Q: What does r2SCAN meta-GGA give for high cristobalite (silicon(IV) oxide)?
A: The atomic volume is 17 Å^3/atom.
In experiments on it, the volume is 15.04 Å³/atom (diffraction).

Task: estimate the PET-MAD-S 1.6 (machine-learned potential) result for a two-dimensional crystal of CuSnO2 (+1% uniaxial strain along a shortest lattice vector).
Answer: elastic strain energy 0.704 meV per atom and 2D uniaxial stress σ (positive in tension) 0.610 N/m

Task: estimate the DFT (PBE) result for hcp cobalt metal in P63/mmc.
Answer: mean density of states in a window of roughly ±0.2 eV centred on EF 0.894 states/eV per atom, near-EF spin polarization -66.06 % and maximum atom-resolved spin moment 1.700 Bohr magnetons
In the lab, it shows an ordered moment of 1.72 μB (for Co, 0 K, neutron diffraction).

Task: estimate the PBEsol+D3(BJ) result for trigonal Au2Ga2SSe3 in P3m1 (remark: doubtful: it includes the strain energy of another functional's geometry).
Answer: heat of formation 0.0 eV per atom